## ordered IrSe$_{1.5}$Te$_{0.5}$ (space group P3m1)
DFT (PBE) results
N(E) within ~0.2 eV of E$_{F}$: 0.714 states/eV per atom

## Hf4Zr3Sn (space group Pmm2), -1.5% uniaxial strain along [010], other dimensions held
DFT (PBE) results
N(E) within ~0.2 eV of E$_{F}$: 0.897 states/eV per atom
total energy per atom referenced to zero strain: 2.977 meV/atom
uniaxial stress (tension positive): -2.936 GPa

## VMoN$_{2}$ (space group P$\bar{6}$m2)
optB88-vdW results
N(E) within ~0.2 eV of E$_{F}$: 0.524 states/eV per atom

## SrIn$_{2}$ (space group P6$_{3}$/mmc), -2% strain applied along the [1$\bar{1}$00] axis
PW91 results
N(E) within ~0.2 eV of E$_{F}$: 0.164 states/eV per atom

## SrCu$_{2}$As$_{2}$ (space group P$\bar{3}$m1)
DFT-LDA results
N(E) within ~0.2 eV of E$_{F}$: 0.683 states/eV per atom

## A15 Nb3Si (space group Pm-3n), at 6 GPa
rSCAN results
N(E) within ~0.2 eV of E$_{F}$: 1.227 states/eV per atom

## hcp Cd (space group P6$_{3}$/mmc)
r2SCAN meta-GGA results
N(E) within ~0.2 eV of E$_{F}$: 0.202 states/eV per atom
average v$_{F}$: 15.11 10⁵ m/s

## IrAsI, sheet, -3% biaxial strain in its plane
WC results
N(E) within ~0.2 eV of E$_{F}$: 0.860 states/eV per atom

## PtPdNi$_{2}$Si$_{4}$ (space group Pm), -0.75% strain applied along the [010] axis
RPBE results
N(E) within ~0.2 eV of E$_{F}$: 0.292 states/eV per atom

## LiGa$_{2}$ (space group Fm$\bar{3}$m)
RPBE results
N(E) within ~0.2 eV of E$_{F}$: 0.408 states/eV per atom
average v$_{F}$: 11.35 10⁵ m/s
arithmetic mean of the Voigt and Reuss shear moduli: 4.93 GPa
Hill Young's modulus E$_{H}$: 14.03 GPa
elastic stiffness c11: 36.29 GPa
elastic stiffness c12: 28.17 GPa

## HfTi$_{2}$NbN$_{4}$ (space group P2/m)
DFT (PBE) results
N(E) within ~0.2 eV of E$_{F}$: 0.416 states/eV per atom

## Ba$_{3}$N (space group P6$_{3}$/mcm), -1% strain applied along the [0001] axis
PW91 results
N(E) within ~0.2 eV of E$_{F}$: 0.769 states/eV per atom

## Fe$_{2}$CoNi (space group Cm)
WC results
N(E) within ~0.2 eV of E$_{F}$: 0.926 states/eV per atom
average v$_{F}$: 2.595 10⁵ m/s
spin polarization near the Fermi level: -57.89 %
largest single-site spin moment (m$_{max}$): 2.589 Bohr magnetons

## NiPtAgAl (space group F$\bar{4}$3m)
r2SCAN meta-GGA results
N(E) within ~0.2 eV of E$_{F}$: 0.496 states/eV per atom
average v$_{F}$: 6.032 10⁵ m/s

## CaCu5-type LaCo$_{5}$, under biaxial strain of -1% in the (0001) plane
DFT (PBEsol) results
N(E) within ~0.2 eV of E$_{F}$: 1.504 states/eV per atom
spin polarization near the Fermi level: -80.26 %
largest single-site spin moment (m$_{max}$): 1.528 Bohr magnetons
total energy per atom referenced to zero strain: 1.419 meV/atom
average in-plane stress (tensile positive): -1.973 GPa
experiment: unstrained LaCo5 (P6/mmm): ordered moment 1.6 μB (for Co, 293 K, time-of-flight neutron powder diffraction)

## NiAs-type PtSn, -0.5% strain applied along the [0001] axis
r2SCAN meta-GGA results
N(E) within ~0.2 eV of E$_{F}$: 0.349 states/eV per atom
average v$_{F}$: 10.55 10⁵ m/s
total energy per atom referenced to zero strain: 0.476 meV/atom
uniaxial stress (tension positive): -1.323 GPa

## NaAg$_{2}$ (space group Fd$\bar{3}$m)
DFT-LDA results
N(E) within ~0.2 eV of E$_{F}$: 0.262 states/eV per atom
arithmetic mean of the Voigt and Reuss shear moduli: 31.96 GPa
Hill Young's modulus E$_{H}$: 82.75 GPa
elastic stiffness c11: 97.51 GPa
elastic stiffness c12: 51.96 GPa
elastic stiffness c44: 40.11 GPa

## NiCuAl$_{2}$ (space group P4/mmm)
PW91 results
N(E) within ~0.2 eV of E$_{F}$: 0.234 states/eV per atom
average v$_{F}$: 8.873 10⁵ m/s

## Ta (space group Im$\bar{3}$m)
DFT (PBE) results
N(E) within ~0.2 eV of E$_{F}$: 1.349 states/eV per atom
average v$_{F}$: 5.872 10⁵ m/s

## ZnSiN$_{2}$ (space group P$\bar{6}$m2)
vdW-DF-cx results
N(E) within ~0.2 eV of E$_{F}$: 0.263 states/eV per atom
average v$_{F}$: 5.068 10⁵ m/s

## YbReMnSb$_{2}$ (space group P3m1), +0.75% strain applied along the [0001] axis
SCAN results
remark: doubtful; 4f moments left out
N(E) within ~0.2 eV of E$_{F}$: 0.576 states/eV per atom
spin polarization near the Fermi level: 44.08 %
largest single-site spin moment (m$_{max}$): 3.243 Bohr magnetons

## ordered FeS$_{0.5}$Te$_{0.5}$, 2D sheet, uniaxial strain ε$_{yy}$ = +1.2%, y in-plane and ⊥ shortest lattice vector
MS2 results
N(E) within ~0.2 eV of E$_{F}$: 0.704 states/eV per atom

## Au$_{2}$InSnSb$_{2}$ (space group R3m)
DFT-LDA results
N(E) within ~0.2 eV of E$_{F}$: 0.440 states/eV per atom

## CsGaOSe (space group Pmm2)
r²SCAN+D4 results
N(E) within ~0.2 eV of E$_{F}$: 0.118 states/eV per atom

## In$_{2}$GaNAs$_{2}$ (space group Imm2), ε$_{biax}$ = +2.4% in the (010) plane, all other strains zero
DFT-LDA results
N(E) within ~0.2 eV of E$_{F}$: 0.107 states/eV per atom
total energy per atom referenced to zero strain: 12.50 meV/atom
average in-plane stress (tensile positive): 3.773 GPa

## TaIrCo2 (space group P4/mmm)
DFT (PBEsol) results
N(E) within ~0.2 eV of E$_{F}$: 0.812 states/eV per atom
average v$_{F}$: 3.121 10⁵ m/s
ħω_p (directional average): 4.514 eV
ħω_p,ab: 4.306 eV
c-axis unscreened plasma energy: 4.905 eV
direction-averaged ρλ: 9.969 10⁻¹⁶ Ω m²

## HgSnAsBi (space group R3m), at 4 GPa
DFT (PBE) results
N(E) within ~0.2 eV of E$_{F}$: 0.426 states/eV per atom

## NbMoS3Se (space group P3m1), +3.6% biaxial strain in the (0001) plane, other dimensions held
DFT-LDA results
N(E) within ~0.2 eV of E$_{F}$: 0.479 states/eV per atom

## NaAsTe$_{2}$ (space group P4/mbm), 4.5 GPa
DFT-LDA results
N(E) within ~0.2 eV of E$_{F}$: 0.525 states/eV per atom

## Ag$_{5}$CuIn$_{2}$ (space group Pm)
DFT-LDA results
N(E) within ~0.2 eV of E$_{F}$: 0.317 states/eV per atom

## WTa$_{6}$ (space group Fmmm)
DFT-LDA results
N(E) within ~0.2 eV of E$_{F}$: 1.167 states/eV per atom

## Rh2Au2CS (space group P4mm)
rev-vdW-DF2 results
N(E) within ~0.2 eV of E$_{F}$: 0.398 states/eV per atom